hcp Ru, (0001) biaxial strain, ε = +1.6% | r2SCAN | average volume per atom: 14 Å³ per atom [measured: unstrained Ru (P63/mmc): volume 13.57 Å³/atom (diffraction)]
monoclinic TaHfC2 [C2/m, no. 12] | PBEsol | average volume per atom: 12 Å³ per atom
orthorhombic CdBe3S3Se [Pmm2, no. 25] | mBEEF | average volume per atom: 17 Å³ per atom
orthorhombic PbSn2Se3 [Immm, no. 71], (001) biaxial strain, ε = +1.5% | optPBE-vdW | average volume per atom: 30 Å³ per atom
Ce2AgAuSi2 [P3m1], -1.5% uniaxial strain along [1-100] | PBEsol | average volume per atom: 21 Å³ per atom
H6FeO3F3 [R3m] | PBEsol (remark: not the ground state; doubtful) | average volume per atom: 10 Å³ per atom
trigonal Ga4Al2As3Sb3 [P3m1, no. 156] | MACE-MPA-0 (machine-learned potential) | average volume per atom: 27 Å³ per atom
tetragonal CdHg3Te4 [I-42m, no. 121] | HSE06 | average volume per atom: 35 Å³ per atom
tetragonal MnFe4Pd2Ni [P4/mmm, no. 123], ε_[100] = +2.4%, uniaxial | PBEsol | average volume per atom: 12 Å³ per atom
monoclinic SnGa4S7 [Pc, no. 7], (001) biaxial strain, ε = +1% | r2SCAN | average volume per atom: 24 Å³ per atom [measured: unstrained SnGa4S7 (Pc): volume 22.91 Å³/atom (293 K, diffraction)]
Si-V | SOGGA | average volume per atom: 15 Å³ per atom [measured: Si (Fd-3m): volume 20.02 Å³/atom (diffraction)]
cubic Ca2BiTaO6 [Fm-3m, no. 225] | MACE-MPA-0 (machine-learned potential) | average volume per atom: 16 Å³ per atom